Simulation summary

SCAN gives BaSrTi2O6 (space group Pmm2) (+2.4% [001] uniaxial strain) an electron effective mass m* of 0.75 mₑ. DFT-LDA predicts that InBN2 (space group P-6m2) has a lowest optical-branch frequency at the BZ center (negative for an imaginary mode) of -305.7 cm⁻¹. DFT-LDA gives a sheet of SnSe an ionization energy of 4.49 eV. GGA-PBEsol predicts that Ga2AlAs2Sb (space group P3m1) (+1% [11-20] uniaxial strain) has a lowest optical-branch frequency at the BZ center (negative for an imaginary mode) of 45.42 cm⁻¹. PBEsol+D3(BJ) predicts that Ga2NP (space group R3m) (remark: doubtful: it includes the strain energy of another functional's geometry) has a formation energy per atom of -0.20 eV/atom. GGA-PBEsol predicts that a 2D sheet of MoReSe4 has a work function Φ of 4.37 eV. PW91 gives HfZrNb2O8 (space group Pmm2) (biaxially strained by +0.5% in the (001) plane) a V/N of 11.2 A^3/atom. r2SCAN meta-GGA predicts that Ca2SnPI3 (space group P4/mmm) has a formation energy per atom of -1.22 eV/atom. GLLB-SC predicts that β-cristobalite SiO2 (space group Fd-3m) (+1.2% [001] uniaxial strain) has an electron effective mass m* of 0.62 mₑ. In the lab, SiO2 (amorphous) shows an electron mass of 0.5 m_e (film, tunnelling effective mass, thermally grown thin oxide, Fowler-Nordheim tunnelling). r2SCAN meta-GGA predicts that zinc-blende AlP (space group F-43m) has a V/N of 20.6 A^3/atom. GGA-PBE predicts that Hf2ZrC3 (space group Fmmm) has a cell length a of 4.667 Å, a unit cell dimension b of 4.668 Å, a c lattice constant of 14.01 Å, a volumetric mass density of 10.54 g/cm³ and an average nearest-neighbor distance of 2.321 Å. PET-MAD-S 1.6 (machine-learned potential) gives In2SbAs (space group P-4m2) an energy per atom referenced to the I-42d structure of 8.34 meV atom⁻¹. r2SCAN meta-GGA predicts that In6N5Sb (space group Cm) (remark: doubtful) has a density of states N(E) averaged over approximately E_F ± 0.4 eV of 0.081 states/eV per atom. PET-OMat-S (machine-learned potential) gives NaLaBiI (space group P4/mmm) (remark: without LO-TO splitting) a highest Γ-point phonon frequency of 118 cm⁻¹. PBE+U gives Mg8GdNi4 (space group I4/mmm) a formation energy per atom of -0.14 eV/atom. GGA-PBEsol predicts that Fe3TlTe3 (space group P6_3/m) (-1% [0001] uniaxial strain) has an average lateral strain of 0.317 %. r2SCAN+rVV10 predicts that CoNiSi4 (space group R-3m) has a V/N of 12.6 A^3/atom. HSE06@PBE predicts that gamma-Si3N4 (space group Fd-3m) (biaxially strained by +1% in the (001) plane) has a calculated lowest direct band-gap energy E_dir of 4.470 eV. In the lab, unstrained Si3N4 (cubic spinel, Fd-3m) shows a band gap of 4.8 eV (powder, soft X-ray absorption and emission spectroscopy). MACE-MPA-0 (machine-learned potential) gives Sn2Ge5Si (space group R3m) (biaxially strained by -2% in the (0001) plane) an energy difference ΔE with respect to the unstrained lattice of 6.720 meV atom⁻¹ and an average in-plane stress (σ_xx + σ_yy)/2 (tensile > 0) of -2.136 GPa. GGA-PBEsol gives NaBiS2 (space group P-6m2) a hole effective mass (harmonic mean over directions) of 0.740 mₑ. GGA-PBE gives Ge3Sn3N8 (space group Pm) (+1% [001] uniaxial strain) a longest N–neighbour distance in the first coordination sphere of 2.101 Å and an average lateral strain of -0.304 %. GGA-PBEsol gives Sc2GaAlO6 (space group Cm) a formation energy per atom of -2.99 eV/atom. GGA-PBEsol gives TaW2Mo2C5 (space group P3m1) (pressurized to 6 GPa) a density of states N(E) averaged over approximately E_F ± 0.2 eV of 0.284 states/eV per atom. GGA-PBE predicts that W2MoN3 (space group Amm2) (-1.5% biaxial strain in the (010) plane) has a V/N of 10.1 A^3/atom.